Li2O (Pnma), +1.5% biaxial strain in the (100) plane
functional: DFT-HSE06
cell parameter a: 5.024 Å
unit-cell parameter b: 3.132 Å
lattice constant c: 5.901 Å
density: 2.138 g/cm3
average nearest-neighbor distance: 1.937 Å
shortest Li nearest-neighbour distance: 1.933 Å
measured: unstrained Li2O (Fm-3m): density 2 g/cm³ (293 K)

Cu₄Ti₃ (I4/mmm)
functional: DFT-r2SCAN
DOS within ~0.2 eV of EF: 0.395 states/eV per atom
degree of spin polarisation around EF: -6.93 %
maximum local spin moment: 0.405 μB
measured: ordered moment 0.17 μB (single crystal, for Ti, 5 K, single-crystal neutron diffraction)

InAuSTe (R3m)
functional: DFT-PBEsol
formation energy from the elements: -0.17 eV atom⁻¹

V₆ZrHfGe₄ (Amm2)
functional: MACE-MPA-0 (machine-learned potential)
cell volume per atom: 15.6 A^3/atom

UYO₄ (P4/mmm), +2.4% isotropic strain within the (001) plane
functional: PBEsol+U+SOC
remark: doubtful
DOS within ~0.2 eV of EF: 0.205 states/eV per atom

Au4In (I4/m)
functional: PET-OMAD-S (machine-learned potential)
cell volume per atom: 17.7 A^3/atom

PdPtCo₂ (P4/mmm), +1% axial strain in the [001] direction
functional: DFT-r2SCAN
net magnetization: 1.20 μ_B/atom

ZnMg₃Cd₄S₂Te₆ (Cm)
functional: r2SCAN50
calculated E_gap: 3.95 eV

Pb₂SrN₂ (P-3m1)
functional: WC
cell volume per atom: 20.2 A^3/atom

In₃PAsSb (Pm), -1% isotropic strain within the (001) plane
functional: PET-OMAD-S (machine-learned potential)
elastic strain energy: 1.940 meV per atom
mean in-plane stress σ∥ (positive = tensile): -1.073 GPa

AuAgCaGeS₄ (C2)
functional: DFT-PBEsol
cell volume per atom: 22.0 A^3/atom

CoHf₆Se₂ (P-62m), +2.4% axial strain in the [1-100] direction
functional: MACE-MPA-0 (machine-learned potential)
cell volume per atom: 19.0 A^3/atom

orthorhombic CuSrO₂, -2% axial strain in the [010] direction
functional: HISS
net magnetization: 0.25 μ_B/atom

Ni₂Co₃Fe₃ (Immm)
functional: DFT-HSE06
calculated E_gap: 0.00 eV

Mo₃Hf₄ (R-3m)
functional: SevenNet-0 (machine-learned potential)
remark: without LO-TO splitting
ω_max(Γ): 149 cm⁻¹

C4H6N10 (P21/c)
functional: DFT-r2SCAN
remark: doubtful: it includes the strain energy of another functional's geometry
formation energy from the elements: 0.02 eV atom⁻¹

Bi₂O₂ClBr, 2D sheet, -1% equibiaxial in-plane strain
functional: DFT-PBEsol
lowest zone-centre optic mode frequency (negative when imaginary): 71.40 cm⁻¹

6H-SiC (P63mc), +1.5% shear strain between [1-100] and [11-20]
functional: HLE17
me*: 0.56 m₀
measured: unstrained SiC (6H, P63mc): electron mass 0.69 m_e

LiRb₂NF₆ (Fm-3m)
functional: PET-MAD-S 1.6 (machine-learned potential)
incompressibility: 52 GPa

PdPtSi (Amm2), [100] axis strained by +3%, remaining dimensions unchanged
functional: DFT-r2SCAN
average nearest-neighbor distance: 2.445 Å
shortest Pt nearest-neighbour distance: 2.393 Å
longest Pt–neighbour distance in the first coordination sphere: 2.970 Å

LiNaB₂C₂ (P-6m2), +1% axial strain in the [0001] direction
functional: DFT-r2SCAN
cell parameter a: 2.774 Å
lattice constant c: 30.91 Å
density: 2.437 g/cm3
average nearest-neighbor distance: 1.904 Å
shortest Li nearest-neighbour distance: 2.379 Å
longest Li–neighbour distance in the first coordination sphere: 2.387 Å

FeVAs₂ (Pmc2₁), parallel (FM) spin order
functional: DFT-PBEsol
net magnetization: 0.28 μ_B/atom

Au₂PtSc (P4/mmm), fixed ScPtPd₂ cell
functional: DFT-HSE06
calculated E_gap: 0.00 eV

La3AgN3 (P4/mmm)
functional: DFT-HSE06
formation energy from the elements: -1.07 eV atom⁻¹